Computed values

## YZrSbO6 (P312)
SevenNet-l3i5 (machine-learned potential) results
shear modulus (Hill average): 62.71 GPa
Young's modulus (Hill average): 163.1 GPa
elastic constant C11: 265.8 GPa
elastic constant C12: 129.7 GPa
elastic constant C13: 93.02 GPa
elastic constant C33: 144.3 GPa

## rhombohedral dipotassium monoxide (R-3m)
MACE-MPA-0+D3(BJ) (machine-learned potential) results
shear modulus (Hill average): 6.06 GPa
Young's modulus (Hill average): 16.74 GPa
elastic constant C11: 45.22 GPa
elastic constant C12: 25.25 GPa
elastic constant C13: 14.77 GPa
elastic constant C33: 25.34 GPa

## trigonal ScInAl2O6 (P-3m1)
LDA results
formation energy: -3.10 eV/atom

## tetragonal Rb2VCl2Br4 (I4/mmm), spin spiral, turn angle 120°
PBEsol results
mean distance to the nearest neighbour: 2.656 Å

## monoclinic Ge4SSeTe2 (C2/m)
r2SCAN results
mean distance from the Ge site to its 6 nearest neighbours: 2.872 Å

## tetragonal PdCu8 (I4/mmm), uniaxial strain ε = +1.2% along [001]
PBEsol results
volume: 11.8 Å³/atom

## trigonal Ca3Ga3Si2SbO14 (P321), (0001)-plane biaxial strain: -1.5%
HSE06 results
computed band gap: 5.58 eV

## monoclinic GaSb3S3Te3 (Pm)
rev-vdW-DF2 results
reflectance at 589 nm: 59.28 %
refractive index at 589 nm: 4.405
extinction coefficient at 589 nm: 3.749
refractive index at 193 nm: 1.294
extinction coefficient at 193 nm: 1.663

## tetragonal LiZn2AlSe4 (I-4)
r2SCAN results
formation energy: -1.04 eV/atom

## orthorhombic Rh2Ni3 (Immm)
r2SCAN results
remark: doubtful: it includes the strain energy of another functional's geometry
formation energy: 0.03 eV/atom

## Li3AcAs2 (P-3m1)
HSE06 results
electron effective mass: 0.31 m_e

## monoclinic NbMoRu2Co2 (Cm), (001)-plane biaxial strain: -1.5%
PBEsol results
computed band gap: 0.00 eV

## rhombohedral titanium(IV) selenide (R3m), under 0.5 GPa pressure
r2SCAN+D3(BJ) results
lattice constant a: 3.476 Å
density: 5.247 g/cm³
mean distance to the nearest neighbour: 2.563 Å
mean distance from the Ti site to its 6 nearest neighbours: 2.564 Å
observed: TiSe2 (hexagonal, P-3m1) at ambient pressure: density = 5.26 g/cm³

## tetragonal Ti3Cu4 (I4/mmm), (001)-plane biaxial strain: +1.2%
PBEsol results
volume: 13.6 Å³/atom
observed: unstrained Ti3Cu4 (I4/mmm): volume = 13.86 Å³/atom (diffraction)

## orthorhombic In4AlP3Sb2 (Imm2)
r2SCAN results
computed smallest direct gap: 0.434 eV

## triclinic La4Pd3Rh (P-1), (001)-plane biaxial strain: +2%
r2SCAN results
density of states within about 0.4 eV of the Fermi level: 0.685 states/eV per atom
energy relative to the unstrained cell: 4.937 meV/atom
mean in-plane stress, positive in tension: 1.567 GPa